Computed values

crystal; symmetry; case; theory; remark; result; experimental value
CuPt-ordered InAlP2; R3m; -4.5% biaxial strain in the (0001) plane; PBEsol+D3(BJ); -; computed smallest direct gap 1.355 eV; Al0.5In0.5P (alloy, F-43m): smallest direct gap 2.69 eV (film, 5 K)
ordered In0.75Ga0.25N; Cm, #8; +2.4% biaxial strain in the (100) plane, other dimensions held; SevenNet-l3i5+D3(BJ) (machine-learned potential); -; "E_strained − E_unstrained 16.33 meV per atom; mean biaxial stress (tension positive) 7.068 GPa"; -
zirconium mononitride; P6_3/mmc, #194; started as P-3m1; PBEsol; doubtful; average electron speed at the Fermi level 4.744 10⁵ m/s; -
CuAl; Pm-3m, #221; -; PBE; -; average volume per atom 13.4 Å3/atom; CuAl (C2/m): volume 14.03 Å³/atom (diffraction)
Cu9In2Sn; P-3m1; -; LDA (VWN); -; DOS near E_F (about ±0.4 eV) 0.281 states/eV per atom; -
PbZnSe2; R-3m, #166; -; PBEsol; -; "lattice constant a 3.986 Å; c lattice constant 20.02 Å; theoretical density 7.786 g/cm3; average nearest-neighbor distance 2.767 Å"; -
PbAg2O2; I4_1/amd, #141; -; r²SCAN; doubtful; reciprocal of the direction-averaged inverse hole effective mass 1.310 m₀; -
Pb2FeBiO6; Fm-3m, #225; at 7.5 GPa; MACE-MPA-0 (machine-learned potential); not the ground state; average volume per atom 13.5 Å3/atom; -
TiNb2MoCo8; P-4m2, #115; -; PBE; -; total magnetic moment per atom 0.33 μB per atom; -
Ge2VSbTe5; P3m1, #156; -; r²SCAN; -; total magnetic moment per atom 0.24 μB per atom; -
lithium calcium silicate; I-42m, #121; -; PBEsol; -; conduction-band effective mass 0.49 m₀; -
Pb2NbZrO6; Fm-3m; -; MACE-MPA-0 (machine-learned potential); -; K_0 158 GPa; -
ordered Hf0.5Zr0.5Se2; -; 2D slab; r²SCAN; -; ionization potential 5.98 eV; -
Si5C; I-4m2, #119; -; PBEsol; -; average volume per atom 16.3 Å3/atom; -
RbAuSe; Cmcm, #63; -; GW (G₀W₀@PBE); -; computed E_g 2.95 eV; -
ZnCd2Hg3S3Te3; Cm, #8; +0.5% biaxial strain in the (001) plane; PBEsol; -; average volume per atom 28.7 Å3/atom; -
CsCl-type lithium auride; -; -; LDA; without LO-TO splitting; top zone-centre optical mode 370 cm⁻¹; -
Pt3CoSi4; Pm, #6; -; PBE; -; formation energy per atom -0.66 eV/atom; -
MgYAuPb; F-43m, #216; +2% biaxial strain in the (001) plane; MS2; -; average volume per atom 23.2 Å3/atom; -
Sr2HfTiO6; P4/mcc, #124; -; PBE; -; formation energy per atom -3.34 eV/atom; -
Ti4ZnSnN2; P-6m2, #187; -1% biaxial strain in the (0001) plane; PET-OMAD-S (machine-learned potential); -; average volume per atom 13.1 Å3/atom; -
ordered Ta0.25Nb0.75N; Pmm2, #25; -; PET-MAD-S 1.6 (machine-learned potential); without LO-TO splitting; top zone-centre optical mode 667 cm⁻¹; -
NiCuAl3; P3m1, #156; -; PBE; -; average volume per atom 14.4 Å3/atom; -
ordered GeSe0.5Te0.5; Pmn2_1, #31; -; LDA; -; conduction-band effective mass 0.33 m₀; -